Calculated properties

vdW-DF-cx+U run on alpha-NiMoO4, Pt_Ni defect (site 2 of 2), site fraction 1/4 finished: net spin magnetisation per cell = 6 μ_B, maximum site-projected spin moment = 1.806 μ_B
r²SCAN+rVV10 run on BaCu2O2 [I41/amd], B substituting for Cu, 1 in 12 finished: ΔE_sub = -0.7 eV
DFT-HSE06 run on Fr2KAgF6 [Fm-3m], neutral F interstitial, 30-atom cell, from the pure elements (remark: doubtful: it includes the strain energy of another functional's geometry) finished: formation energy E_f = -0.8 eV
DFT-r2SCAN run on Ti3Co2 [P4/mmm] (remark: doubtful: two programs disagree under PBEsol) finished: N(E) within ~0.2 eV of E_F = 0.746 states/eV per atom
DFT-PBEsol run on NaReF6 [Fm-3m] finished: cell volume per atom = 18 Å3/atom
PET-MAD-S 1.6 (machine-learned potential) run on Li2MgCdAs2 [P-4m2] finished: cell volume per atom = 20 Å3/atom
PET-OMat-S (machine-learned potential) run on Cu2InAlSSe3 [P1], neutral S vacancy, 40-atom cell, from the pure elements finished: formation energy E_f = 2.7 eV
DFT-PBEsol run on Ag2P2O7 [C2/m] finished: N(E) within ~0.4 eV of E_F = 0.305 states/eV per atom
DFT-PBEsol run on CdZnGe2As4 [I-4] finished: formation energy from the elements = -0.1 eV/atom
BEEF-vdW run on V4CrMn3 [P4/mmm], Nb_Cr defect, site fraction 1/4 (remark: doubtful: the average over energy may be far from the value at the Fermi level itself, and can even change the other way) finished: N(E) within ~0.4 eV of E_F = 0.626 states/eV per atom
DFT-HSE06 run on NiWO4 [P21/c], (010) surface, 9.3 Å film finished: calculated electronic band gap = 3.3 eV; vs measured: NiWO4 (P2/c): optical gap = 3.0 eV (from a Tauc plot that assumes an indirect gap, at room temperature, by optical absorption, on a platelet of compacted powder)
DFT-PBEsol run on Fe3CoPtNi [P4mm] finished: N(E) within ~0.2 eV of E_F = 0.969 states/eV per atom, spin polarization ratio near the Fermi energy = -63.94 %, maximum site-projected spin moment = 2.755 μ_B